## RuTiS4 (space group Cmmm), at a pressure of 7.5 GPa
PET-OMat-S (machine-learned potential) results
V/N: 17.5 Å³/atom

## Ba2SnPbO6 (space group P4/mmm)
DFT-PBEsol results
V/N: 15.0 Å³/atom

## Zr2V3Ni (space group R-3m)
DFT-PBEsol results
V/N: 15.4 Å³/atom

## orthorhombic tridymite (SiO2) (space group C2221), uniaxial strain ε = -4.5% along [010]
PET-OMAD-S (machine-learned potential) results
V/N: 15.2 Å³/atom
measured: unstrained SiO2 (C2221): volume = 15.08 Å³/atom (diffraction)

## Fe4Co3Pt (space group Im-3m)
EAM (force field) results
V/N: 11.4 Å³/atom

## VMoSe2Te2 (space group P3m1)
rev-vdW-DF2 results
V/N: 22.6 Å³/atom

## HfPtSi (space group F-43m)
DFT-PBEsol results
V/N: 18.4 Å³/atom
measured: HfPtSi (Pnma): volume = 15.91 Å³/atom (diffraction)

## Ir2PtCoSi4 (space group Pm)
vdW-DF-C09 results
V/N: 13.9 Å³/atom

## Hf3N4 (space group I-43d)
r2SCAN+rVV10 results
V/N: 15.2 Å³/atom

## Pb3SSe2 (space group Immm)
DFT (LDA) results
V/N: 26.2 Å³/atom

## Pt3NiSi4 (space group Pm), +1% biaxial strain in the (001) plane
DFT-PBE results
V/N: 14.7 Å³/atom

## BaSrZr2O6 (space group P4/mmm), -3% biaxial strain in the (001) plane
DFT (LDA) results
V/N: 13.3 Å³/atom